First-principles data

| Compound | Space group | experiment | Functional | Volume [Å³ per atom] |
|---|---|---|---|---|
| Sr3AsSb | Pmmn | - | DFT (r2SCAN) | 35.8 |
| ScY2Te2 | P4/mbm | - | DFT (PBEsol) | 25.5 |
| Ta5Rh4Pd | P4/mmm | - | MACE-MPA-0 (machine-learned potential) | 16.1 |
| lanthanum lutetium oxide (LaLuO3) | P-6m2 | - | DFT (PBEsol) | 19.7 |
| PdAu2Cu2Zn2 | C2/m | - | PET-OMAD-S (machine-learned potential) | 14.1 |
| Sc5Ni | P-1 | - | SevenNet-0 (machine-learned potential) | 21.7 |
| infinite-layer CuCaO2 | - | - | DFT (PBEsol) | 11.5 |
| La5Mg6Sr | Immm | - | DFT (PBEsol) | 30.6 |
| CuNb6AsP | P-6 | - | DFT (PBEsol) | 16.1 |
| WOs2Ga | P4/mmm | - | DFT (PBEsol) | 14.2 |
| Sc2Pt2Ga3Al | Cm | - | DFT (r2SCAN) | 16.9 |
| silver carbonate (Ag2CO3) | P21/m | volume = 12.57 Å³/atom (diffraction) | DFT (r2SCAN) | 12.5 |